First-principles data

crystal  space group  case  method  remark  result  lab value
orthorhombic ZrWSi2  Pmmm, No. 47  -  DFT-PBEsol  -  V/N 15.8 Å³/atom  -
rhombohedral ordered AlP0.5As0.25Sb0.25  R3m, No. 160  -  MACE-MPA-0+D3(BJ) (machine-learned potential)  -  enthalpy of formation -0.37 eV/atom  -
rhombohedral Mg2Cu3O5  R3m, No. 160  -  MACE-MPA-0 (machine-learned potential)  without LO-TO splitting  highest Γ-point phonon frequency 510 1/cm  -
ideal β-cristobalite SiO2  -  -  DFT-PBE  -  a-axis lattice constant 7.465 Å; mass density 1.919 g cm⁻³; average nearest-neighbor distance ⟨dNN⟩ 1.616 Å; shortest bond length from O to its first coordination sphere 1.616 Å; maximum first-shell O–neighbour separation r_max 1.616 Å  a = 7.16 Å (α-cristobalite (cubic), high-temperature cubic form), density = 2.229 g/cm³ (high cristobalite (cubic), phase stable at 1470-1723 C)
trigonal FeCoNi  P3m1, No. 156  -  DFT-PBEsol  -  enthalpy of formation 0.04 eV/atom  -
CuRuCoNi  F-43m  -  PET-OMat-S (machine-learned potential)  -  enthalpy of formation 0.28 eV/atom  -
monoclinic Ga2AlAs3  Cm, No. 8  -  HSE06@PBE  -  computed energy gap 1.15 eV  -
InGaAl2N4  R3m  -  DFT-PBE  -  computed min. direct gap 0.938 eV  -
AlN  Fm-3m  -  DFT-r2SCAN  doubtful  E − EZB 161.8 meV/atom  -
monoclinic ordered Mg0.5Zn0.5GeO3  C2/c, No. 15  -  DFT-PBEsol  -  enthalpy of formation -1.95 eV/atom  -
trigonal Bi2Se  P-3m1, No. 164  -  DFT-r2SCAN  -  V/N 31.7 Å³/atom  -
cubic Ag3Sb  Pm-3m, No. 221  at a pressure of 15 GPa  PW91  -  computed energy gap 0.00 eV  Ag3Sb (phase not stated) at ambient pressure: band gap = 0 eV (metallic, no gap)
In2PSb  R3m  +2.4% uniaxial strain along [1-100]  SevenNet-l3i5 (machine-learned potential)  -  V/N 31.9 Å³/atom  -
Mn2Fe2PdNi3  Pmmm  -  MACE-MPA-0 (machine-learned potential)  -  bulk modulus 152 GPa  -
orthorhombic Ga3N2As  Imm2, No. 44  -  DFT-PBE  -  mass density 5.743 g cm⁻³; average nearest-neighbor distance ⟨dNN⟩ 2.061 Å; a-axis lattice constant 3.482 Å; lattice constant b 10.51 Å; length of lattice vector c 4.930 Å; mean distance between the nitrogen site and the 4 closest atoms 2.029 Å  -
monoclinic ZrPtP2Cl2  Pm, No. 6  uniaxial ε_[100] = +1%, ε⊥ = 0  PBE+D3(BJ)  -  E(ε) − E(0) 0.704 meV/atom; σ (uniaxial, tension positive) 1.205 GPa  -
monoclinic ordered In0.5Ga1.5O3  Cm, No. 8  -1.6% (100) biaxial strain  DFT-PBEsol  -  maximum first-shell Ga–neighbour separation r_max 2.094 Å; out-of-plane strain ε⊥ for the (100) orientation 0.083 %  -
monoclinic ordered CGe0.5Si0.5  C2/m, No. 12  at a pressure of 1.5 GPa  DFT-PBE  -  a-axis lattice constant 9.338 Å; lattice constant b 2.766 Å; length of lattice vector c 6.980 Å; mass density 4.610 g cm⁻³; average nearest-neighbor distance ⟨dNN⟩ 1.782 Å; shortest bond length from Ge to its first coordination sphere 2.081 Å  -
hexagonal Co2Pd  P-6m2, No. 187  -  AM05  -  computed energy gap 0.00 eV  -
Ge2ZrHfO6  P4/mmm  -  DFT-PBE  -  mass density 6.095 g cm⁻³; average nearest-neighbor distance ⟨dNN⟩ 2.222 Å; a-axis lattice constant 5.818 Å; length of lattice vector c 4.113 Å; mean distance between the germanium site and the 12 closest atoms 2.909 Å  -
NiMo  P4/mmm  on the lattice of NiCu  DFT-PBEsol  -  DOS within ~0.2 eV of EF 0.881 states/eV per atom; ⟨vF⟩ 4.716 10⁵ m/s; largest atomic spin magnetic moment 0.000 μ_B; ħω_p (directional average) 8.278 eV; Drude plasma frequency for light polarized in the basal plane 8.883 eV; free-carrier plasma energy in the c direction 6.909 eV  -
tetragonal Pb3Ti2SiO9  P4/mmm, No. 123  at a pressure of 7.5 GPa  PET-OMat-S (machine-learned potential)  -  V/N 11.4 Å³/atom  -
MoW3S2Se6  -  sheet, +2% biaxial strain in its plane  GFN1-xTB (tight binding)  -  E(ε) − E(0) 8.910 meV/atom; mean in-plane stress (σxx + σyy)/2 (negative in compression) 2.207 N/m  -
hcp Cu  -  +2% (0001) biaxial strain  DFT-PBE  -  DOS within ~0.2 eV of EF 0.326 states/eV per atom; ⟨vF⟩ 9.851 10⁵ m/s; average in-plane stress (tensile positive) 4.694 GPa  -
fcc Ge  -  at a pressure of 1.5 GPa  PET-MAD-S 1.6 (machine-learned potential)  -  V/N 18.7 Å³/atom  Ge (Fd-3m) at ambient pressure: volume = 22.64 Å³/atom (298 K, diffraction)
trigonal Ga2BP3  P3m1, No. 156  -  rev-vdW-DF2  doubtful  electron effective mass m* 0.40 m₀  -
tetragonal NaZn2Mg2  I4/mmm, No. 139  -  optB88-vdW  -  DOS within ~0.2 eV of EF 0.387 states/eV per atom  -
tetragonal HfSn3O8  I-42m, No. 121  at a pressure of 5 GPa  DFT-r2SCAN  -  volume strain εV -2.614 %  -
monoclinic ZrMoSi4  P2, No. 3  +1.6% (010) biaxial strain  DFT (LDA)  -  computed energy gap 0.00 eV  -
cubic PdMg3  Pm-3m, No. 221  -  DFT-PBEsol  -  DOS within ~0.2 eV of EF 0.322 states/eV per atom; ⟨vF⟩ 9.935 10⁵ m/s; Voigt–Reuss–Hill shear modulus 31.36 GPa; isotropic Young's modulus in the Voigt–Reuss–Hill (VRH) scheme 81.44 GPa; stiffness matrix element C11 84.03 GPa; stiffness matrix element C12 58.95 GPa  -
cubic Pd  Fm-3m, No. 225  -  DFT-PBE  -  V/N 15.3 Å³/atom  volume = 14.71 Å³/atom (diffraction)
rhombohedral GeSb2Te4  R3m, No. 160  shear strain of +1.8% between the [1-100] and [11-20] directions  rev-vdW-DF2  -  average nearest-neighbor distance ⟨dNN⟩ 2.983 Å; shortest bond length from Sb to its first coordination sphere 3.002 Å; maximum first-shell Sb–neighbour separation r_max 3.214 Å  -